Calculated properties

We ran DFT (r2SCAN) on Y2MgMnC (P4/mmm) and found that its log moment slope with log volume is 0.83 and its hydrostatic bulk modulus is 75.9 GPa.

When Ba2LaGaTe5 (P-1) is calculated with r²SCAN+rVV10 shifted to the HSE06 gap, the refractive index at 589 nm (at 16° from a) is 3.01, the refractive index at 589 nm (at 13° from b) is 3.07 and the refractive index at 589 nm (at 38° from c) is 3.11.

We ran DFT (r2SCAN) on Nb2Cr4Ge3C3 (C2/c) and found that its states at the Fermi level is 0.51 per eV per atom.

We ran DFT (r2SCAN) on Sr3Rh4Sn4 (I-43m) (remark: metallic, and in good metals electrons carry most of the heat) and found that its bulk over shear modulus is 2.67, its longitudinal sound speed is 4.25 km/s, its transverse sound speed is 2.12 km/s, its mean sound speed is 2.38 km/s, its Debye temperature is 245 K and its minimum lattice thermal conductivity is 0.56 W/(m K).

When Ce3CmZr4O14 (R-3m) is calculated with hybrid DFT (HSE06), the theoretical least direct gap is 3.08 eV.

When Li2BeTiO4 (I-4) is calculated with r²SCAN shifted to the HSE06 gap, the refractive index at 589 nm (across c) is 1.83 and the refractive index at 589 nm (along c) is 1.87.

We ran r²SCAN+rVV10 on TaS3 (C2/m) and found that its colour CIELAB (L*) is 62, its colour CIELAB (a*) is -1, its colour CIELAB (b*) is -5 and its colour CIELAB (C*) is 5.

We ran DFT (r2SCAN) on La8Co2Ir (C2/m) and found that its states at the Fermi level per eV per atom of its element (La 5d) is 0.87, its states at the Fermi level per eV per atom of its element (La 4f) is 0.086, its states at the Fermi level per eV per atom of its element (Co 3d) is 0.51 and its states at the Fermi level per eV per atom of its element (Ir 5d) is 0.11.

When CsRbGa2Cl8 (R-3) is calculated with r²SCAN+rVV10, the distance to the next valence band is 0.00 eV.

When Pd3PtAu2 (P4/mmm) is calculated with DFT (r2SCAN) (remark: metallic, and in good metals electrons carry most of the heat), the bulk over shear modulus is 3.74, the longitudinal sound speed is 3.98 km/s, the transverse sound speed is 1.77 km/s, the mean sound speed is 1.99 km/s, the Debye temperature is 237 K and the minimum lattice thermal conductivity is 0.66 W/(m K).

We ran r²SCAN+rVV10 on monoclinic Cr5Te8 and found that its magnetisation is 0.51 T and its spin polarisation at Fermi level is 51 %. Measurements on CrTe1.6 (alloy, C2/m) find a saturation moment per atom of 0.9231 μB (saturation magnetization).

When K3NdHo2Te6 (C2/m) is calculated with r²SCAN+rVV10 (remark: 4f levels left out), the theoretical least direct gap is 2.15 eV, the theoretical band gap with spin-orbit coupling is 1.24 eV and the theoretical least direct gap with spin-orbit coupling is 2.02 eV.

We ran DFT (r2SCAN) on Zr9Pd11 (I4/m) and found that its energy of formation is -0.66 eV per atom.

We ran r²SCAN+rVV10 on C22H18O8Zn (C2) and found that its energy above hull is 152 meV/atom, its cohesive energy is 5.22 eV/atom and its density is 1.63 g/cm³.

When LaMg4Si2 (P42/mnm) is calculated with DFT (r2SCAN), the plasma frequency is 4.04 eV, the rms Fermi velocity is 6.69 ×10⁵ m/s, the resistivity times mean free path is 22.1 ×10⁻¹⁶ Ω m², the lowest plasma frequency is 3.78 eV, the highest plasma frequency is 4.51 eV and the resistivity times mean free path along best axis is 17.8 ×10⁻¹⁶ Ω m².

We ran r²SCAN+rVV10 on CsRbPdI4 (Pmmm) and found that its hole mass (along b) is 0.65 m_e, its hole mass (along c) is 0.78 m_e and its hole mass (along a) is 6.7 m_e.

We ran DFT (r2SCAN) on Ti12InSn3 (Pmmm) and found that its magnetisation is 0.56 T and its spin polarisation at Fermi level is 19 %.

When Pt5Sn (R32) is calculated with DFT (r2SCAN), the width of hyperbolic range is 0.00 eV and the mean interband ε2 from 800 to 2500 nm is 51.

We ran DFT (r2SCAN) on Y2Sc2Si2O (I4/mmm) and found that its resistivity times mean free path along worst axis is 36.3 ×10⁻¹⁶ Ω m² and its spin polarisation of current is 43 %.

When LaTaNbRu2 (I-4m2) is calculated with DFT (r2SCAN), the electrons per atom (filled shells, Nb 4d) is 4.1, the band centre from the Fermi level (filled shells, Nb 4d) is -2.37 eV, the electrons per atom (filled shells, Ru 4d) is 7.3 and the band centre from the Fermi level (filled shells, Ru 4d) is -2.63 eV.

When C3H4BN2Cl3 (P-1) is calculated with r²SCAN+rVV10, the shear modulus is 7.4 GPa, the Young's modulus is 18.9 GPa, the Poisson ratio is 0.28, the density is 1.81 g/cm³, the hydrostatic bulk modulus is 13.5 GPa and the universal anisotropy index is 2.6.

We ran DFT (r2SCAN) on the 99Ru Mössbauer spectrum of RbKRuO4 (P21/m) and found that its isomer shift against Ru metal (Ru) is 0.46 mm/s, its quadrupole coupling (Ru) is -0.11 mm/s, its field gradient Vzz (Ru) is -1.40 ×10²¹ V/m² and its field gradient's asymmetry (Ru) is 0.57.

When Rb(H2SeO3)(HSeO3) (P212121) is calculated with hybrid DFT (HSE06), the theoretical least direct gap is 5.71 eV and the theoretical band gap with spin-orbit coupling is 5.63 eV. Measurements on Rb(H2SeO3)(HSeO3) (P212121) find an optical gap of 4.84 eV (single crystal, 293 K, optical absorption edge).

We ran DFT (r2SCAN) on Sr5Pb3ZnO12 (P-62m) and found that its electrons per atom (filled shells, O 2p) is 5.1 and its band centre from the valence band top (filled shells, O 2p) is -1.26 eV.